Crystal & Symmetry & Method & Result & measured \\
\hline
tetragonal Ta2RuCu & No. 139 & PBEsol & resistivity times mean free path, ρλ (mean over directions) 8.075 10⁻¹⁶ Ω m²; resistivity times mean free path, ρλ (in the basal plane) 8.108 10⁻¹⁶ Ω m²; resistivity times mean free path, ρλ (along c) 8.011 10⁻¹⁶ Ω m²; Poisson's ratio (Hill average) 0.381 & - \\
BaAlSi & P-6m2 & r2SCAN & resistivity times mean free path, ρλ (mean over directions) 22.68 10⁻¹⁶ Ω m²; resistivity times mean free path, ρλ (in the basal plane) 18.09 10⁻¹⁶ Ω m²; resistivity times mean free path, ρλ (along c) 46.09 10⁻¹⁶ Ω m²; Poisson's ratio (Hill average) 0.189; longitudinal speed of sound in a polycrystal 5.250 km/s; transverse speed of sound in a polycrystal 3.251 km/s & - \\
hcp Na & - & PBE & resistivity times mean free path, ρλ (mean over directions) 14.07 10⁻¹⁶ Ω m²; resistivity times mean free path, ρλ (in the basal plane) 14.09 10⁻¹⁶ Ω m²; resistivity times mean free path, ρλ (along c) 14.04 10⁻¹⁶ Ω m²; Poisson's ratio (Hill average) 0.296; longitudinal speed of sound in a polycrystal 3.665 km/s; transverse speed of sound in a polycrystal 1.973 km/s & Na (Im-3m): Poisson's ratio 0.361 (Voigt-Reuss-Hill average of measured elastic constants), longitudinal speed of sound 3.305 km/s, transverse speed of sound 1.7 km/s (293 K) \\
tetragonal WTa2Pt & No. 123 & r2SCAN & resistivity times mean free path, ρλ (mean over directions) 9.856 10⁻¹⁶ Ω m²; resistivity times mean free path, ρλ (in the basal plane) 10.09 10⁻¹⁶ Ω m²; resistivity times mean free path, ρλ (along c) 9.417 10⁻¹⁶ Ω m²; Poisson's ratio (Hill average) 0.348; longitudinal speed of sound in a polycrystal 4.519 km/s; transverse speed of sound in a polycrystal 2.183 km/s & - \\
tetragonal NbCu2Ir & No. 123 & PBEsol & resistivity times mean free path, ρλ (mean over directions) 6.967 10⁻¹⁶ Ω m²; resistivity times mean free path, ρλ (in the basal plane) 5.618 10⁻¹⁶ Ω m²; resistivity times mean free path, ρλ (along c) 13.40 10⁻¹⁶ Ω m²; Poisson's ratio (Hill average) 0.388; longitudinal speed of sound in a polycrystal 4.798 km/s; transverse speed of sound in a polycrystal 2.052 km/s & - \\
trigonal WMoCAl & No. 156 & PBEsol & resistivity times mean free path, ρλ (mean over directions) 11.24 10⁻¹⁶ Ω m²; resistivity times mean free path, ρλ (in the basal plane) 8.892 10⁻¹⁶ Ω m²; resistivity times mean free path, ρλ (along c) 23.82 10⁻¹⁶ Ω m²; Poisson's ratio (Hill average) 0.284; longitudinal speed of sound in a polycrystal 6.228 km/s; transverse speed of sound in a polycrystal 3.419 km/s & - \\
tetragonal NbSiC2 & No. 115 & PBEsol & resistivity times mean free path, ρλ (mean over directions) 10.00 10⁻¹⁶ Ω m²; resistivity times mean free path, ρλ (in the basal plane) 8.847 10⁻¹⁶ Ω m²; resistivity times mean free path, ρλ (along c) 13.53 10⁻¹⁶ Ω m²; Poisson's ratio (Hill average) 0.405; longitudinal speed of sound in a polycrystal 7.131 km/s; transverse speed of sound in a polycrystal 2.851 km/s & - \\
rhombohedral WGeC2 & No. 160 & PBEsol & resistivity times mean free path, ρλ (mean over directions) 15.42 10⁻¹⁶ Ω m²; resistivity times mean free path, ρλ (in the basal plane) 13.77 10⁻¹⁶ Ω m²; resistivity times mean free path, ρλ (along c) 20.27 10⁻¹⁶ Ω m²; Poisson's ratio (Hill average) 0.305; longitudinal speed of sound in a polycrystal 5.884 km/s; transverse speed of sound in a polycrystal 3.119 km/s & - \\
hexagonal IrCu & No. 187 & r2SCAN & resistivity times mean free path, ρλ (mean over directions) 6.509 10⁻¹⁶ Ω m²; resistivity times mean free path, ρλ (in the basal plane) 5.889 10⁻¹⁶ Ω m²; resistivity times mean free path, ρλ (along c) 8.247 10⁻¹⁶ Ω m²; Poisson's ratio (Hill average) 0.342; longitudinal speed of sound in a polycrystal 4.850 km/s; transverse speed of sound in a polycrystal 2.375 km/s & - \\
tetragonal HfTaC2 & No. 123 & PBEsol & resistivity times mean free path, ρλ (mean over directions) 9.771 10⁻¹⁶ Ω m²; resistivity times mean free path, ρλ (in the basal plane) 10.23 10⁻¹⁶ Ω m²; resistivity times mean free path, ρλ (along c) 8.962 10⁻¹⁶ Ω m²; Poisson's ratio (Hill average) 0.200; longitudinal speed of sound in a polycrystal 6.551 km/s; transverse speed of sound in a polycrystal 4.011 km/s & - \\
rhombohedral MoSiC2 & No. 160 & PBEsol & resistivity times mean free path, ρλ (mean over directions) 18.79 10⁻¹⁶ Ω m²; resistivity times mean free path, ρλ (in the basal plane) 14.95 10⁻¹⁶ Ω m²; resistivity times mean free path, ρλ (along c) 38.65 10⁻¹⁶ Ω m²; Poisson's ratio (Hill average) 0.307; longitudinal speed of sound in a polycrystal 8.150 km/s; transverse speed of sound in a polycrystal 4.302 km/s & - \\
sudburyite (PdSb) & No. 194 & r2SCAN & resistivity times mean free path, ρλ (mean over directions) 10.28 10⁻¹⁶ Ω m²; resistivity times mean free path, ρλ (in the basal plane) 10.36 10⁻¹⁶ Ω m²; resistivity times mean free path, ρλ (along c) 10.12 10⁻¹⁶ Ω m²; Poisson's ratio (Hill average) 0.363; longitudinal speed of sound in a polycrystal 4.198 km/s; transverse speed of sound in a polycrystal 1.948 km/s & - \\
hexagonal RhRu3 & No. 187 & PBEsol & resistivity times mean free path, ρλ (mean over directions) 5.455 10⁻¹⁶ Ω m²; resistivity times mean free path, ρλ (in the basal plane) 4.873 10⁻¹⁶ Ω m²; resistivity times mean free path, ρλ (along c) 7.166 10⁻¹⁶ Ω m²; Poisson's ratio (Hill average) 0.263; longitudinal speed of sound in a polycrystal 6.800 km/s; transverse speed of sound in a polycrystal 3.856 km/s & - \\
tetragonal HfNbC2 & No. 123 & PBEsol & resistivity times mean free path, ρλ (mean over directions) 9.843 10⁻¹⁶ Ω m²; resistivity times mean free path, ρλ (in the basal plane) 10.40 10⁻¹⁶ Ω m²; resistivity times mean free path, ρλ (along c) 8.887 10⁻¹⁶ Ω m²; Poisson's ratio (Hill average) 0.202; longitudinal speed of sound in a polycrystal 7.318 km/s; transverse speed of sound in a polycrystal 4.474 km/s & - \\
TiWRuCu & P4mm & PBEsol & resistivity times mean free path, ρλ (mean over directions) 16.33 10⁻¹⁶ Ω m²; resistivity times mean free path, ρλ (in the basal plane) 12.80 10⁻¹⁶ Ω m²; resistivity times mean free path, ρλ (along c) 36.28 10⁻¹⁶ Ω m²; Poisson's ratio (Hill average) 0.314; longitudinal speed of sound in a polycrystal 5.502 km/s; transverse speed of sound in a polycrystal 2.865 km/s & - \\
tetragonal Mo2RuCu & No. 99 & PBEsol & resistivity times mean free path, ρλ (mean over directions) 9.951 10⁻¹⁶ Ω m²; resistivity times mean free path, ρλ (in the basal plane) 9.784 10⁻¹⁶ Ω m²; resistivity times mean free path, ρλ (along c) 10.30 10⁻¹⁶ Ω m²; Poisson's ratio (Hill average) 0.390; longitudinal speed of sound in a polycrystal 5.732 km/s; transverse speed of sound in a polycrystal 2.439 km/s & - \\